Computed values

scandium gallium oxide Sc$_{3}$GaO$_{6}$ (R3), -3% biaxial strain parallel to (11-20) / vdW-DF / conduction-band effective mass 1.94 mₑ
Mn-Sn compound Mn$_{3}$Sn (I4/mmm), (001) plane strained biaxially by +3.6%, remaining dimensions unchanged / GGA-PBEsol / average nearest-neighbor distance 2.710 Å / minimum distance from Sn to its nearest neighbors 2.710 Å / distance from tin to the furthest atom in its first coordination sphere 2.830 Å
cubic BaTiO$_{3}$ (Pm-3m) / GW (G0W0@PBEsol) / calculated band gap 3.2 eV [experimental value: band gap 3.41 eV (thermal gap from high-temperature equilibrium conductivity (above 600 C), conductivity minimum vs PO2)]
niobium arsenide Nb$_{5}$As$_{6}$ (P6$_{3}$/mcm) / GGA-PBE (remark: doubtful: it includes the strain energy of another functional's geometry) / ΔE$_{f}$ -0.4 eV/atom
hexagonal close-packed Rh, at a pressure of 4.5 GPa / r²SCAN / volume per atom 14 Å3/atom [experimental value: Rh (Fm-3m) at ambient pressure: volume 13.75 Å³/atom (diffraction)]
face-centered cubic Co / r²SCAN / θ$_{D}$ from elastic constants 518.6 K [experimental value: Debye temperature 410 K (cubic)]
ordered Ta$_{0.25}$Nb$_{0.75}$N (Pmm2), -3% biaxial strain parallel to (001) / GGA-PBE (remark: doubtful) / strain energy per atom 42.07 meV per atom
geikielite (MgTiO$_{3}$) (R-3), at a pressure of 5 GPa / PET-MAD-S 1.6 (machine-learned potential) / volume per atom 10 Å3/atom [experimental value: MgTiO3 (R-3) at ambient pressure: volume 10.26 Å³/atom (diffraction)]
ordered Hf$_{0.25}$Ti$_{0.75}$O$_{2}$ (P2), +0.75% biaxial strain parallel to (001) / GGA-PBE / strain energy per atom 1.046 meV per atom / mean in-plane stress (negative in compression) 2.296 GPa
indium gallium aluminum nitride In$_{2}$Ga$_{3}$AlN$_{6}$ (Cm), +1.2% biaxial strain parallel to (100) / HSE06@PBE / calculated minimum direct energy gap 1.993 eV
ZrSiCSn (Pmm2) / r²SCAN+rVV10 / N(E) within ~0.2 eV of E$_{F}$ 0.638 states/eV per atom
YTaO4 (P-4m2) / GGA-PBE / mass density 7.952 g/cm^3 / average nearest-neighbor distance 2.105 Å / unit-cell edge length a 3.589 Å / c-axis length 5.412 Å / ⟨d⟩ from the Y site to its 4 NNs 2.181 Å [experimental value: YTaO4 (phase not stated): density 7.5 g/cm³ (Nb-activated phosphor)]